ZrTiPd2Si4 (Pm) by r2SCAN meta-GGA => volume 15.7 Å³ per atom
ZrRuSi (P-62m), +1.5% uniaxial strain along [11-20] by DFT (PBEsol) => volume 15.7 Å³ per atom [measured: unstrained ZrRuSi (P-62m): volume 15.78 Å³/atom (diffraction)]
Al$_5$Co$_4$Ir (P4/mmm, No. 123) by r2SCAN meta-GGA => volume 11.7 Å³ per atom
delta-Al$_3$Pd$_2$, +2% uniaxial strain parallel to [1$\bar{1}$00] by MEAM (force field) => volume 14.9 Å³ per atom